Calculated properties

Q: What does optB88-vdW give for AuGa2 (Fm-3m)?
A: The mean atomic volume is 20 Å^3/atom.
In experiments on it, the volume is 18.57 Å³/atom (diffraction).

Task: estimate the DFT (PBE) result for rhombohedral CsF₂Na (R3̄m, rhombohedral) ((0001) in-plane biaxial strain of +1%).
Answer: mean atomic volume 20 Å^3/atom

Q: What does SevenNet-l3i5 (machine-learned potential) give for orthorhombic MoNbO₈V₂ (Pmmm, orthorhombic) ((001) in-plane biaxial strain of +1.6%)?
A: The mean atomic volume is 12 Å^3/atom.

Task: estimate the DFT-LDA result for rhombohedral Ga₂GeTe₄ (R3̄m, rhombohedral).
Answer: E_form -0.1 eV/atom

Task: estimate the DFT (PBE) result for tetragonal As₂Ga₃P (I4̄m2, tetragonal).
Answer: ρ_calc 4.752 g/cm^3, mean NN distance 2.443 Å, lattice parameter a 4.008 Å, c-axis lattice parameter 16.96 Å and average distance from the Ga site to its 4 nearest neighbors 2.453 Å

Q: What does DFT (PBEsol) give for a 2D slab of MoSe₄Ta?
A: The lattice parameter a is 3.353 Å, the cell length b is 5.807 Å, the mean NN distance is 2.543 Å, the thickness between the outermost atoms is 3.331 Å, the smallest first-neighbour distance of tantalum is 2.564 Å and the largest Ta–ligand distance in the first coordination shell is 2.568 Å.

Task: estimate the PET-OMAD-S+D3(BJ) (machine-learned potential) result for rhombohedral Bi₂SSeTe (R3m, rhombohedral).
Answer: Hill-averaged shear modulus G_H 23.68 GPa, VRH Young's modulus 60.88 GPa, elastic tensor component C11 84.05 GPa, elastic tensor component C12 30.01 GPa, elastic tensor component C13 35.75 GPa and elastic tensor component C33 58.78 GPa

Task: estimate the DFT (PBE) result for tetragonal Cl₆HgK₂Sn (P4/mmm, tetragonal).
Answer: average DOS within approximately ±0.2 eV of the Fermi level 0.081 states/eV per atom